Computed values

r2SCAN meta-GGA run on triclinic CuMnO₂ (copper manganese oxide) (P1̄) finished: mean atomic volume = 11.5 Å³ per atom; vs experimental value: CuMnO2 (C2/m): volume = 11.38 Å³/atom (diffraction)
DFT (PBEsol) run on tetragonal Pb₂TiNbO₆ (lead titanium niobium oxide) (P4/mmm), -4.5% uniaxial strain along [110] finished: mean atomic volume = 12.5 Å³ per atom
PW91 run on HfWC2 (P4/mmm), on the lattice of HfTaC2 finished: density of states N(E) averaged over approximately EF ± 0.2 eV = 0.368 states/eV per atom, ⟨vF⟩ = 7.441 10⁵ m/s
DFT (PBE) run on MnFePd3Ni3 (P-4m2), +1% uniaxial strain along [110] finished: computed band gap Eg = 0.00 eV
AM05 run on rhombohedral GaInNAs (R3m), -1.2% biaxial strain in the (0001) plane finished: density of states N(E) averaged over approximately EF ± 0.2 eV = 0.319 states/eV per atom
r2SCAN meta-GGA run on tetragonal Cs₂V₄O₉ (cesium vanadium oxide) (P4₂/m) finished: magnetic moment per atom = 0.27 μB/atom
DFT (PBEsol) run on tetragonal CrFeHgZn intermetallic (P4mm), at 6 GPa (remark: not the ground state) finished: density of states N(E) averaged over approximately EF ± 0.2 eV = 0.820 states/eV per atom, ⟨vF⟩ = 2.049 10⁵ m/s, spin polarization near EF = -48.01 %, largest local magnetic moment (spin contribution) = 2.731 Bohr magnetons
PBE+D3(BJ) run on KInSn2O6 (P4/mmm) (remark: without LO-TO splitting) finished: maximum zone-center phonon frequency (no LO-TO splitting) = 779 cm^-1
WC run on monoclinic Co₂InSn intermetallic (P2₁), at 4 GPa finished: density of states N(E) averaged over approximately EF ± 0.2 eV = 0.824 states/eV per atom, spin polarization near EF = -63.76 %, largest local magnetic moment (spin contribution) = 0.672 Bohr magnetons
DFT (PBEsol) run on trigonal GeTaCSn (P3m1), at 12 GPa finished: mean atomic volume = 16.7 Å³ per atom
DFT (PBE) run on tetragonal ordered Hf₀.₇₅Zr₀.₂₅N (I4/mmm) finished: mean atomic volume = 11.8 Å³ per atom
r2SCAN meta-GGA run on orthorhombic tridymite (SiO₂) (C222₁), +1.5% uniaxial strain along [010] finished: electron effective mass m* = 0.55 m0; vs experimental value: SiO2 (amorphous): electron mass = 0.5 m_e (film, tunnelling effective mass, thermally grown thin oxide, Fowler-Nordheim tunnelling)